Computed values

* BaCd2CSe in P3m1: LDA computed direct band gap 0.161 eV
* monoclinic ordered Y$_3$Ta$_{0.5}$Nb$_{0.5}$O$_7$ in #12: PBE computed direct band gap 3.091 eV
* defect chalcopyrite In$_2$CdTe$_4$ in #82, [001] axis strained uniaxially by -0.8%: HSE06 computed direct band gap 1.582 eV [expt.: unstrained In2CdTe4 (I-4): smallest direct gap 1.25 eV]
* trigonal ordered CuIn$_{0.5}$Ga$_{0.5}$O$_2$ in #164: RPBE computed direct band gap 1.095 eV
* rhombohedral ordered AlP$_{0.5}$As$_{0.5}$ in #160: GW (G0W0@PBE) computed direct band gap 2.989 eV
* LiBaP in P-6m2: PBE0 computed direct band gap 2.059 eV
* tetragonal Ga$_2$MgGeN$_4$ in #82, +3% (110) biaxial strain, out-of-plane dimension fixed: PBEsol+D3(BJ) computed direct band gap 1.408 eV
* orthorhombic HfGe$_2$SiO$_8$ in #65: WC computed direct band gap 2.233 eV
* cubic CuCl in #216, at the lattice parameters of CuBr: LDA computed direct band gap 0.148 eV [expt.: unstrained CuCl (F-43m): band gap 3.4 eV (4 K)]
* tetragonal ordered Mg$_{0.2}$Cd$_{0.8}$Se in #119: vdW-DF-cx computed direct band gap 0.956 eV
* tetragonal NaBH$_4$ in #137: GW (G0W0@PBE) computed direct band gap 9.218 eV
* zinc-blende CdTe: PBEsol computed direct band gap 0.623 eV [expt.: band gap 1.45 eV (bulk)]